First-principles data

Task: estimate the HSE06@PBE result for buetschliite (K2CaC2O6) (+3% (0001) biaxial strain).
Answer: calculated energy band gap 6.35 eV

Q: What does DFT (LDA) give for Na6CSe (space group P-6m2)?
A: The formation energy from the elements is 0.20 eV per atom.

Q: What does PET-OMat-S (machine-learned potential) give for Hf2TiC3 (space group I4/mmm)?
A: The formation energy from the elements is -0.91 eV per atom.

Task: estimate the MACE-MPA-0+D3(BJ) (machine-learned potential) result for WMo3S7Te (space group P3m1) (-2% (0001) biaxial strain).
Answer: strain energy Es 15.04 meV atom⁻¹ and average in-plane stress (tensile positive) -6.880 GPa

Q: What does DFT-PBEsol give for LiCu2F5 (space group Cmcm) (uniaxial strain ∥ [001]: -1.2%)?
A: The unit-cell parameter a is 3.847 Å, the cell length b is 10.30 Å, the unit-cell edge length c is 9.606 Å, the density is 3.994 g/cm³, the nearest-neighbor distance averaged over all atoms is 1.910 Å and the d_min(F–first shell) is 1.876 Å.

Task: estimate the r2SCAN+D3(BJ)-ATM result for MgHfSi2O7 (space group C2).
Answer: mean atomic volume 11.4 A^3/atom

Task: estimate the DFT (r2SCAN) result for Sr3SnZr2O9 (space group Cmmm) (under 12 GPa) (remark: doubtful).
Answer: hole effective mass (harmonic mean over directions) 1.163 m0

Q: What does DFT-PBEsol give for L12 Ni3Fe?
A: The K0 is 222 GPa.

Task: estimate the DFT (r2SCAN) result for K6Si2O7 (space group P21/c) (uniaxial strain ∥ [010]: +1.6%).
Answer: calculated Eg^dir 4.250 eV

Task: estimate the HSE03 result for PbCdTe2 (space group P3m1).
Answer: calculated Eg^dir 1.758 eV

Q: What does rSCAN give for NaBaNbBiO6 (space group F-43m) (at 4 GPa)?
A: The DOS near EF (about ±0.2 eV) is 0.163 states/eV per atom.

Q: What does DFT (LDA) give for AgBiPI (space group R3m) (remark: doubtful)?
A: The modulus of rigidity (Hill average) is 13.88 GPa, the modulus of elasticity (Hill average) is 38.55 GPa, the elastic stiffness c11 is 85.99 GPa, the elastic stiffness c12 is 48.36 GPa, the elastic stiffness c13 is 46.91 GPa and the elastic stiffness c33 is 66.41 GPa.

Task: estimate the MACE-MPA-0 (machine-learned potential) result for Ti3NiSi4 (space group Pm) (-1.5% (100) biaxial strain).
Answer: mean atomic volume 13.8 A^3/atom

Task: estimate the SevenNet-0 (machine-learned potential) result for La3FeAl2O9 (space group P4/mmm) (+1% (110) biaxial strain).
Answer: strain energy Es 2.426 meV atom⁻¹ and average in-plane stress (tensile positive) 3.357 GPa

Task: estimate the rVV10 result for PdCo2GeSi2 (space group P4mm) (at 4 GPa) (remark: doubtful).
Answer: DOS near EF (about ±0.4 eV) 0.622 states/eV per atom and spin polarization P close to the Fermi level -20.43 %

Task: estimate the DFT-PBE result for IrPtAu2 (space group P-6m2).
Answer: DOS near EF (about ±0.2 eV) 1.256 states/eV per atom and mean magnitude of the group velocity on the Fermi surface 3.065 10⁵ m/s

Q: What does revPBE give for CoPt2Cu (space group P2/m)?
A: The magnetic moment is 0.56 μB per atom.

Q: What does PET-OMat-S (machine-learned potential) give for RuCo3GeSi3 (space group R3) (-0.75% biaxial strain in the (0001) plane)?
A: The mean atomic volume is 11.8 A^3/atom.

Q: What does optB88-vdW give for Ge3Bi2Se3Te3 (space group C2/m)?
A: The mean atomic volume is 30.0 A^3/atom.

Q: What does DFT-PBE give for Pt5CdAs (space group P4/mmm) (with the lattice vectors of Pt5InAs)?
A: The DOS near EF (about ±0.2 eV) is 0.510 states/eV per atom.

Q: What does DFT-PBE give for Na2ZrWCl6 (space group P-3m1)?
A: The density is 3.406 g/cm³, the nearest-neighbor distance averaged over all atoms is 2.618 Å, the unit-cell parameter a is 7.555 Å, the unit-cell edge length c is 5.264 Å and the mean distance d_avg of the 12 nearest atoms from the Na site is 3.617 Å.

Task: estimate the DFT-PBEsol result for In2Al4PAs5 (space group Cm).
Answer: conduction-band effective mass 0.10 m0

Task: estimate the DFT-PBEsol result for Sb2O3 (space group Pccn) (+1% (010) biaxial strain).
Answer: longest center-to-vertex distance in the Sb coordination polyhedron 2.060 Å and lattice strain Δd/d0 of the (010) planes -0.055 %

Q: What does BLYP give for Ca2CrNiO6 (space group P4/mmm)?
A: The magnetic moment is 0.08 μB per atom.

Q: What does DFT (LDA) give for a sheet of PtS2?
A: The nearest-neighbor distance averaged over all atoms is 2.367 Å, the separation of the outermost nuclei along the surface normal is 2.432 Å, the unit-cell parameter a is 3.517 Å and the mean distance d_avg of the 6 nearest atoms from the Pt site is 2.367 Å.

Task: estimate the rev-vdW-DF2 result for WHfS2Te2 (space group P3m1).
Answer: DOS near EF (about ±0.2 eV) 0.425 states/eV per atom

Q: What does HSE06@PBE give for Li2TaNbO6 (space group R3)?
A: The calculated energy band gap is 5.46 eV.

Q: What does DFT-PBE give for NaCl (space group Fm-3m) (on the lattice of NaBr)?
A: The calculated energy band gap is 4.42 eV.
Experimentally, unstrained NaCl (phase not stated) has a band gap of 8.5 eV (approximate, exciton absorption not clearly separated, optical absorption).

Q: What does DFT-PBEsol give for fcc Au?
A: The mean atomic volume is 17.0 A^3/atom.
In the lab, Au (Fm-3m) shows a volume of 16.96 Å³/atom (diffraction).

Task: estimate the SevenNet-l3i5+D3(BJ) (machine-learned potential) result for BiOF (space group R-3m).
Answer: formation energy from the elements -1.91 eV per atom

Task: estimate the PET-MAD-S 1.6+D3(BJ) (machine-learned potential) result for Ba2PbSnCl8 (space group P4mm).
Answer: formation energy from the elements -2.12 eV per atom

Q: What does DFT (r2SCAN) give for a nanosheet of TaTeSe (+1.6% in-plane uniaxial strain perpendicular to the shortest lattice vector)?
A: The in-plane strain perpendicular to the loading direction is -0.497 %.